rock-salt zirconium carbide, ε_[111] = +2%, uniaxial by r²SCAN => V/N 13.2 Å³/atom [expt.: unstrained ZrC (Fm-3m): volume 12.98 Å³/atom (298 K, diffraction)]
SnPbGe4S2Te4 [Cm], +1.5% biaxial strain in the (001) plane by r²SCAN => strain energy per atom 1.753 meV/atom, half-trace of the in-plane stress tensor (compression negative) 0.664 GPa
GaAs [P42/mnm], +2.4% biaxial strain in the (001) plane by r²SCAN => strain energy per atom 11.18 meV/atom, half-trace of the in-plane stress tensor (compression negative) 3.034 GPa
Zr₂Ti₂Pd₃PtSi₄ [Fmm2] by HSE06 => formation energy per atom -0.92 eV/atom
NiGe [Pm-3m] by PBEsol => calculated band gap 0.00 eV
YAgSeTe [R-3m] by rMS-RPBEl => V/N 27.5 Å³/atom
D03 triiron aluminide, biaxial ε∥ = +1.2%, (111) plane by LDA => electronic density of states near the Fermi level (within about 0.2 eV) 0.984 states/eV per atom, mean Fermi speed 2.349 10⁵ m/s, spin polarization around the Fermi energy -53.86 %, maximum site-projected spin moment 2.441 μB [expt.: unstrained Fe3Al (ordered bcc, Fm-3m): ordered moment 2.14 μB (for Fe, Fe site with eight Fe neighbours)]
TiAu5 [P-62m] by HSE06 (remark: doubtful: the average over energy may be far from the value at the Fermi level itself, and can even change the other way) => electronic density of states near the Fermi level (within about 0.2 eV) 0.549 states/eV per atom
Y₃Ru₂Ni [P4/mmm], (110) plane strained biaxially by +2%, remaining dimensions unchanged by PBEsol => frequency of the lowest Γ-point optical mode (negative values denote imaginary frequencies) 61.19 1/cm
BaPtCd₃ [I4mm], at the lattice parameters of BaPtIn₃ by PBEsol => frequency of the lowest Γ-point optical mode (negative values denote imaginary frequencies) 34.96 1/cm
VIr2Zn [P4/mmm], +2% biaxial strain in the (001) plane by r²SCAN => calculated band gap 0.00 eV
CuAgTe4O10 [P-1] by MACE-MPA-0+D3(BJ) (machine-learned potential) => polycrystalline shear modulus in the Voigt-Reuss-Hill approximation 17.20 GPa, Young's modulus E in the Hill approximation 45.11 GPa, VRH Poisson's ratio 0.311
AgInTe₂O₈ [C2/m], biaxial ε∥ = +1.5%, (001) plane by PET-MAD-S 1.6 (machine-learned potential) (remark: doubtful: it relaxed to a cell whose proportions differ from the given one's by over 8%; without LO-TO splitting) => highest optical phonon frequency at Γ 820 1/cm
TiNb2Mo3 [Cmmm] by LDA => electronic density of states near the Fermi level (within about 0.2 eV) 0.921 states/eV per atom
Mo2CoP [Amm2] by PBEsol => ρ(300 K) 52.3 μΩ cm
Ag2HgSnSSe3 [Cm] by LDA (remark: doubtful: it includes the strain energy of another functional's geometry) => formation energy per atom -0.21 eV/atom